DFT results

Calculations on Sn2GeSiO8 (Cmm2) with r2SCAN (remark: without LO-TO splitting) yield a maximum zone-center phonon frequency (no LO-TO splitting) of 843 cm⁻¹.

With EAM (force field), we obtain for Co4PtNi2Al (R-3m, No. 166) (remark: without LO-TO splitting) a maximum zone-center phonon frequency (no LO-TO splitting) of 344 cm⁻¹.

Calculations on wurtzite cadmium telluride with r2SCAN (remark: without LO-TO splitting) yield a maximum zone-center phonon frequency (no LO-TO splitting) of 143 cm⁻¹. As measured, CdTe (F-43m) has a highest zone-centre phonon of 141 cm⁻¹ (Raman scattering).

Calculations on RbO3Br (R3m, No. 160) with PBE (remark: without LO-TO splitting) yield a maximum zone-center phonon frequency (no LO-TO splitting) of 759 cm⁻¹.